First-principles data

Compound & Symmetry & Case & Theory & Cell volume per atom [Å3/atom] & experiment \\
\hline
LuNi2Si2 & I4/mmm & -2% uniaxial strain along [100] & r²SCAN & 14.1 & - \\
Zn (zinc) & C2/m & - & HISS & 15.0 & Zn (P63/mmc): volume = 15.21 Å³/atom (diffraction) \\
Y3Sc2AlN6 & P4/mmm & - & HSE06 & 12.7 & - \\
Ti6O & P-31m & +1.2% uniaxial strain along [0001] & r²SCAN+rVV10 & 15.2 & unstrained Ti6O (P-31m): volume = 15.43 Å³/atom (diffraction) \\
B3 aluminum antimonide & - & +1.5% biaxial strain in the (110) plane & r²SCAN & 30.1 & unstrained AlSb (F-43m): volume = 28.86 Å³/atom (diffraction) \\
CaRu2C2 & Fddd & - & OFR2 & 13.4 & - \\
V5Si & Cmmm & at 3 GPa & HISS & 12.6 & - \\
Cd2Zn3S2Se3 & Imm2 & +1% biaxial strain in the (001) plane & LDA & 22.8 & - \\
ZrWO4 & Pc & - & GGA-PBEsol & 10.9 & - \\
GaAlSe3 & Cmc21 & - & vdW-DF2 & 25.8 & - \\
famatinite Cu3SbS4 & I-42m & - & vdW-DF3-opt1 & 19.2 & volume = 19.49 Å³/atom (diffraction) \\
Cd3Pt4Al & I4/mmm & - & HSE06 & 16.4 & - \\
Pd3Au & Cmmm & - & EAM (force field) & 15.3 & - \\
Sr2NbO4 & I4/mmm & - & AM05 & 14.7 & - \\
PtAl3 & P21/m & - & LDA & 15.3 & - \\
Lu6TeO12 & R-3 & - & HSE06 & 12.9 & - \\
Ni5Ag & P4/mmm & - & EAM (force field) & 12.1 & - \\
Ti2CGe MAX phase & P63/mmc & +1% biaxial strain in the (10-10) plane & r²SCAN+D3(BJ)-ATM & 13.3 & - \\
AgAlS2 (silver aluminum sulfide) & P3m1 & - & r²SCAN & 18.3 & volume = 18.14 Å³/atom (diffraction) \\
MgHg3SeTe3 & R3m & -0.8% biaxial strain in the (0001) plane & HISS & 32.5 & - \\
ScSnSbTe4 & R3m & - & rVV10 & 32.7 & - \\
InLuZn & P-62m & - & r²SCAN & 21.0 & - \\
RaCd2Sb2 & P-3m1 & at 4 GPa & HISS+SOC & 31.0 & - \\
Be2Zn5S5Te2 & R3m & - & r²SCANh+SOC & 20.6 & - \\